Simulation summary

HSE06 predicts that Zr₂Nb₃CrN₆ [No. 156] has a calculated band gap of 0.00 eV.

MEAM (force field) gives Mn₃Co₂Ni₇ [No. 47] a volume per atom of 11.3 Å^3/atom.

PBEsol gives CrGa [Fd-3m] a heat of formation of 0.14 eV/atom.

PBEsol predicts that TiSe [Pnma] has a density of states within about 0.4 eV of the Fermi energy of 0.618 states/eV per atom.

r2SCAN gives Pb₂Hf₂ZrO₈ [No. 12] (remark: doubtful) an average electron effective mass of 1.04 mₑ.

MACE-MPA-0 (machine-learned potential) predicts that gamma-Si₃N₄ [No. 227] has a volume per atom of 8.5 Å^3/atom. Experimentally, Si3N4 (P63/m) has a volume of 10.39 Å³/atom (200 K, diffraction).

mTASK gives C3H7NO2 [P-1] (at 1 GPa) (remark: doubtful) a directionally averaged hole effective mass (harmonic mean) of 7.756 mₑ.

HSE06 gives SrMg₂Ag₂ [No. 139] (remark: without LO-TO splitting) a highest-frequency Γ mode without LO–TO splitting of 233 1/cm.

HSE06 gives Cs₂LiRhF₆ [No. 164] a calculated minimum direct band gap of 4.558 eV.

HSE06 predicts that Mg₂MnCdSeTe₃ [No. 6] (remark: not the ground state) has a directionally averaged hole effective mass (harmonic mean) of 0.451 mₑ and a max. atomic spin moment ms of 4.514 μB.

LDA predicts that CrPt [P4/mmm] has a density of states within about 0.4 eV of the Fermi energy of 1.012 states/eV per atom, a max. atomic spin moment ms of 1.587 μB, an E_MCA (positive: easy axis, negative: easy plane) of 0.065 meV/atom, a K_MCA (> 0 for an easy axis) of 0.778 MJ/m³ and a local orbital moment on the most magnetic species of 0.014 μB. Measurements on CrPt (CuAuI type, P4/mmm) find an ordered moment of 2.24 μB (for Cr, 300 K, atomically ordered).

PBE0 gives Ba₄Bi₂S [No. 139] (external pressure of 3 GPa) a calculated minimum direct band gap of 1.690 eV.

PBEsol+D3(BJ) gives C₈H₁₂ [No. 15] (external pressure of 2 GPa) a directionally averaged hole effective mass (harmonic mean) of 4.516 mₑ.

HSE06 predicts that Sc₄Ag₂CuAl [No. 166] has a lowest optical phonon frequency at Γ (imaginary shown as negative) of 63.79 1/cm.

AM05 predicts that Co₂WSi₃ [No. 115] (remark: doubtful: the gap is so narrow that the bands may be crossed or inverted) has a calculated minimum direct band gap of 0.511 eV.

r2SCAN gives Pd₃Au₂AgPb₂ [No. 38] (with the lattice vectors of Ni₃Au₂AgPb₂) a density of states within about 0.2 eV of the Fermi energy of 0.367 states/eV per atom.

r2SCAN gives Ru2Pt2PdMn2Ni [C2/m] (on the lattice of Fe2Pt2PdMn2Ni) a longitudinal sound velocity vl (polycrystalline) of 4.750 km/s, a S-wave velocity of the polycrystalline material of 2.310 km/s and a θD^el of 321.1 K.

SevenNet-0 (machine-learned potential) predicts that La₃Pd₄Cu₄ [No. 71] (uniaxial strain ε = +1.5% along [100]) has a volume per atom of 19.9 Å^3/atom.

PBEsol gives ScV₂B₆ [No. 194] a bulk elastic modulus of 261 GPa.

r2SCAN+SOC gives Nb₂V₂Si₄As₃P [No. 107] a density of states within about 0.4 eV of the Fermi energy of 0.240 states/eV per atom.

PBEsol predicts that Ti2SnP [P63/mmc] has a heat of formation of -0.87 eV/atom.

r2SCAN predicts that Na4AlGaF10 [C2/m] (+5.4% shear strain between [100] and [010]) has an average nearest-neighbor distance of 1.950 Å.

r2SCAN+D3(BJ) gives Zr₂SSe₃ [No. 8] a density of states within about 0.2 eV of the Fermi energy of 0.381 states/eV per atom.

PBEsol gives Ru2Al3 [I4/mmm] (-0.75% uniaxial strain along [100]) a volume per atom of 13.4 Å^3/atom.

r2SCAN predicts that Ti₄Ag₃Au₅ [No. 107] has a volume per atom of 17.3 Å^3/atom.

PBEsol+DMFT gives NbCo₃NiAg [No. 160] (external pressure of 2 GPa) a largest paramagnetic-state d-shell local moment at long times of 0.522 μB, a largest equal-time local magnetic moment of any d shell of 1.768 μB and a quasiparticle mass enhancement factor m*/mb of 1.856.

OFR2 predicts that La2ZnIrO6 [P21/c] (at 7.5 GPa) has a density of states within about 0.4 eV of the Fermi energy of 0.488 states/eV per atom, a spin polarization P close to the Fermi level of -32.92 % and a max. atomic spin moment ms of 0.543 μB. Experimentally, La2ZnIrO6 (monoclinic double perovskite, P21/c) at ambient pressure has an ordered moment of 0.87 μB (for Ir, 1.8 K, neutron powder diffraction).

r2SCAN predicts that Al5GaPBi2Sb3 [Cm] has an average distance from the Bi site to its 4 nearest neighbors of 2.719 Å.

GW (G0W0@r2SCAN) gives LiBa₄TaNb₂O₁₂ [No. 139] a calculated band gap of 4.19 eV.

r2SCAN+SOC gives Rh₂Pd₃Pt₃ [No. 21] a density of states within about 0.2 eV of the Fermi energy of 1.709 states/eV per atom.

MACE-MPA-0 (machine-learned potential) predicts that MoBiF₆ [No. 148] has a volume per atom of 18.0 Å^3/atom.

r2SCAN+rVV10 gives Nb2SSeTe2 [P3m1] a volume per atom of 24.3 Å^3/atom.